PET-OMat-S (machine-learned potential) predicts that VRu4Ge3 (space group I4/mmm) has a ΔE_f of -0.25 eV per atom. PET-OMat-S (machine-learned potential) predicts that AlMoN2 (space group P-3m1) has a cell volume per atom of 9.3 Å³/atom. PBEsol predicts that Ga2InP2As (space group Pmm2) has an orientationally averaged effective hole mass (harmonic average) of 0.130 m₀. PBEsol predicts that BaAu2HfSe4 (space group I222) has a cell volume per atom of 27.4 Å³/atom. CAM-B3LYP gives C10H10F6IN2P (space group C2/m) (-0.5% biaxial strain in the (100) plane) a calculated energy band gap of 7.79 eV. PBEsol predicts that Zr2AgGa3 (space group R-3m) has a DOS within ~0.2 eV of E_F of 0.552 states/eV per atom. r2SCAN gives β-Li3TaO4 (under uniaxial strain of +1% in the [001] direction) a cell volume per atom of 9.3 Å³/atom. In experiments on unstrained Li3TaO4 (C2/c), the volume is 9.39 Å³/atom (diffraction). PBEsol gives CdCuAs (space group I41md) (in the CaCuAs lattice) a DOS within ~0.2 eV of E_F of 0.351 states/eV per atom. DD-RSH-CAM gives H5NCl2 (space group Imm2) (shear strain of +5.4% between the [010] and [001] directions) a calculated smallest direct gap of 9.168 eV. rVV10 predicts that C6H16Al2Cl4N2 (space group P-1) (under 1.5 GPa) (remark: without LO-TO splitting) has a maximum zone-center phonon frequency (no LO-TO splitting) of 3063 cm⁻¹. r2SCAN predicts that gupeiite (Fe3Si) (under uniaxial strain of -3% in the [111] direction) has a net spin moment of 1.60 Bohr magnetons per atom. Experiment gives unstrained Fe3Si (D0_3 (AlFe3 type), Fm-3m) a saturation moment per atom of 1.21 μB (6.5 K). PBEsol gives Ir3CuAl6 (space group P3m1) (biaxial ε_∥ = -2%, (0001) plane) a DOS within ~0.2 eV of E_F of 0.361 states/eV per atom, an elastic strain energy of 11.79 meV per atom and an average in-plane normal stress (+ tensile, − compressive) of -6.235 GPa. PBEsol predicts that Ba2LaTaO6 (space group R-3) (under uniaxial strain of +0.75% in the [1-100] direction) has a cell volume per atom of 15.9 Å³/atom. MACE-MPA-0 (machine-learned potential) predicts that V3InN (space group Cmcm) has a ΔE_f of -0.49 eV per atom. r²SCAN+rVV10 gives Sc2CuGaO5 (space group P3m1) a cell volume per atom of 11.5 Å³/atom. rev-vdW-DF2 predicts that NaSrPbNbO6 (space group F-43m) has an electron effective mass of 0.30 m₀. rev-vdW-DF2 gives Ge6SnSe8 (space group R-3) (remark: doubtful: the gap is so narrow that the bands may be inverted) an electron effective mass of 0.78 m₀. PET-MAD-S 1.6 (machine-learned potential) gives K3AsS4 (space group I-43m) a ΔE_f of -1.06 eV per atom. HSE06 gives MgZnO2 (space group P3m1) (under uniaxial strain of -1.5% in the [11-20] direction) a calculated energy band gap of 3.49 eV. Experiment gives Mg0.5Zn0.5O (alloy) a band gap of 4.5 eV (film). PBEsol predicts that VMnGaC (space group P-3m1) has a DOS within ~0.2 eV of E_F of 0.548 states/eV per atom, an electron spin polarization in an energy window around E_F of -17.87 % and a largest single-site spin moment (m_max) of 2.182 μ_B. LDA gives RbIBr2 (space group R-3m) an orientationally averaged effective hole mass (harmonic average) of 1.557 m₀. HSE06 gives TlCuTiS3 (space group P21/m) a calculated smallest direct gap of 1.245 eV. r2SCAN gives Co4Ag3In3Sn2 (space group R3m) (remark: not the ground state; doubtful: the cell isn't fully relaxed) a DOS within ~0.4 eV of E_F of 0.653 states/eV per atom, an electron spin polarization in an energy window around E_F of -21.03 % and a largest single-site spin moment (m_max) of 1.919 μ_B. CAM-B3LYP gives BaSr3Zr4O12 (space group P-42m) a calculated smallest direct gap of 8.361 eV. PBEsol predicts that Ca2AlGaN2 (space group Ima2) has a configurational energy (P4mm ordering taken as zero) of 5.572 meV per atom. r2SCAN gives In3GaAl2As6 (space group Cm) a strong-absorption edge at α = 10 × 10⁴ cm⁻¹ of 2.142 eV, a R(589 nm) of 35.72 %, a n at 589 nm of 3.922, an extinction coefficient k at 589 nm of 0.421, a n at 193 nm of 1.285 and an extinction coefficient k at 193 nm of 2.653. r2SCAN predicts that half-Heusler MgCuSb (space group F-43m) (+1.5% biaxial strain in the (001) plane) has a density ρ of 5.784 g/cm^3, a mean nearest-neighbor separation of 2.694 Å, a shortest bond length from Sb to its first coordination sphere of 2.694 Å, a longest center-to-vertex distance in the Sb coordination polyhedron of 2.694 Å and a strain along the (001) plane normal of -1.320 %. PBEsol predicts that YAuZn4 (space group F-43m) (on the lattice of YRhZn4) has a DOS within ~0.2 eV of E_F of 0.581 states/eV per atom. r²SCAN+D3(BJ) gives AlAsSiS (space group P3m1) (+1% biaxial strain in the (0001) plane, other dimensions held) an orientationally averaged effective hole mass (harmonic average) of 0.501 m₀, a median of the optical transition energies of 5.114 eV, an elastic strain energy of 2.243 meV per atom and an average in-plane normal stress (+ tensile, − compressive) of 1.620 GPa. HSE12 gives La3MnAlS7 (space group P63) (no spin) a calculated energy band gap of 0.59 eV. evGW0@r²SCAN predicts that MnCN2 (space group P63/mmc) (remark: not the ground state) has a calculated energy band gap of 3.63 eV. Experiment gives MnCN2 (R-3m) a band gap of 3.4 eV (powder, 295 K, N K-edge X-ray emission and absorption). r2SCAN gives Fe4PtNi (space group Cmmm) (remark: doubtful: it includes the strain energy of another functional's geometry) a ΔE_f of -0.10 eV per atom.